| Formula | Symmetry | Method | Result | experiment |
|---|---|---|---|---|
| CsRb2PuCl8 | P2/m | r²SCAN+rVV10 | c-axis electron effective mass 4.9 m0 | - |
| LaTiO3Br | C2/m | DFT (r2SCAN) | hole effective mass along [010] 1.4 m0; hole effective mass at 7° from the normal to the ab plane 3.0 m0; valence-band hole effective mass at an angle of 7° to a 4.0 m0 | - |
| BaHfIr | P4/nmm | DFT (r2SCAN) | L* value 75; CIELAB a* 2; b* value 10; C*_ab 10 | - |
| Na2Ni(C5O5)2·6H2O | P-1 | r²SCAN+U+rVV10 | average volume per atom 9.8 Å3/atom | volume 10.29 Å³/atom (295 K, diffraction) |
| La2CF2 | P-3m1 | DFT (r2SCAN) | energy above the convex hull 4 meV per atom; cohesive energy per atom 5.99 eV/atom; ρ 5.97 g/cm3 | - |
| VSb3(PO4)6 | P1 | r²SCAN+U | calculated direct-gap volume deformation potential a_V -4.57 eV; volume dependence of the magnetic moment, ∂ln m/∂ln V 0.00; bulk modulus 67.6 GPa | - |
| BaSrIn2Ge2 | P-3m1 | DFT (r2SCAN) | abs. cross section per particle volume (small sphere in water, 400–700 nm) 13 μm²/μm³; abs. cross section per particle volume (small sphere in water, 700–1350 nm) 6.7 μm²/μm³ | - |
| BaMgInAl2 | Imm2 | DFT (r2SCAN) | ρλ figure of merit along the worst transport axis 41.1 ×10⁻¹⁶ Ω m² | - |
| CoNiSi | Pnma | DFT (r2SCAN) | Drude plasma energy ħΩ_p 3.65 eV; r.m.s. Fermi speed 3.07 ×10⁵ m/s; figure of merit ρ_0λ 13.3 ×10⁻¹⁶ Ω m²; minimum plasma frequency 3.42 eV; max. plasma freq. 3.80 eV; ρλ along the most favorable axis 11.1 ×10⁻¹⁶ Ω m² | - |
| Hf2V3Ir | R-3m | DFT (r2SCAN) | ħω_p (intraband, unscreened) 3.15 eV; lowest principal unscreened plasma frequency 3.01 eV; lowest plasmon excitation energy 9.15 eV; −ε_1/ε_2 at 633 nm 0.21; solar-weighted absorptance of an optically thick sample 37 %; fraction of daylight transmitted by a 10-nm-thick film 15 % | - |
| Mg2FeRh4Sn | P4/mmm | DFT (r2SCAN) | E_form -0.53 eV/atom | - |
| Ba4GeP4 | P-43n | r²SCAN+rVV10 | E_form -1.15 eV/atom | - |
| TiCoNiSi | F-43m | DFT (r2SCAN) | ħω_p (intraband, unscreened) 1.33 eV; lowest plasmon excitation energy 19.07 eV; solar-weighted absorptance of an optically thick sample 49 %; fraction of daylight transmitted by a 10-nm-thick film 31 %; mean imaginary dielectric constant ε₂ due to interband transitions at wavelengths of 800 to 2500 nm 37 | - |
| Mg12In5Ga2 | C2/m | DFT (r2SCAN) | PDOS(E_F) of indium 5s orbitals per eV per atom of In 0.097; PDOS(E_F) of indium 5p orbitals per eV per atom of In 0.45; PDOS(E_F) of gallium 4s orbitals per eV per atom of Ga 0.062; PDOS(E_F) of gallium 4p orbitals per eV per atom of Ga 0.44 | - |
| LaCu2As2O4Te2 | C2/m | DFT (r2SCAN) | N(E_F) with SOC 0.18 per eV per atom | - |
| Mg2HfPd3 | Cmmm | DFT (r2SCAN) | density of states at the Fermi energy 0.41 per eV per atom | - |
| K2TlMnBr6 | P-1 | r²SCAN+U+rVV10 | calculated E_g^dir 0.30 eV; calculated E_g (with SOC) 0.24 eV | - |
| HgNi2I6 | P-31m | r²SCAN+U+rVV10 | effective mass of electrons in the (001) plane 11 m0; c-axis electron effective mass 13 m0 | - |
| PdF2 | P3121 | DFT (r2SCAN) | average volume per atom 15.2 Å3/atom | PdF2 (P42/mnm): volume 13.64 Å³/atom (diffraction) |
| ScTaP | Pnma | DFT (r2SCAN) | ħω_p (intraband, unscreened) 3.03 eV; lowest principal unscreened plasma frequency 2.15 eV; lowest plasmon excitation energy 19.27 eV; solar-weighted absorptance of an optically thick sample 49 %; fraction of daylight transmitted by a 10-nm-thick film 24 %; hyperbolic window width 0.00 eV | - |
| ZrPtPb | F-43m | DFT (r2SCAN) | E_form -0.89 eV/atom | - |
| MnRhTe4 | P2/m | r²SCAN+rVV10 | average volume per atom 25.2 Å3/atom | - |
| Y8AsP3Te4 | R-3m | r²SCAN+rVV10 | d_NN(Y–P) 2.80 Å; d_NN(Y–As) 2.85 Å; d_NN(Y–Te) 3.09 Å | - |
| La3MgZn2 | P4/mmm | DFT (r2SCAN) | ħω_p (intraband, unscreened) 3.38 eV; lowest principal unscreened plasma frequency 3.29 eV; lowest plasmon excitation energy 11.31 eV; −ε_1/ε_2 at 633 nm 0.28; solar-weighted absorptance of an optically thick sample 37 %; fraction of daylight transmitted by a 10-nm-thick film 23 % | - |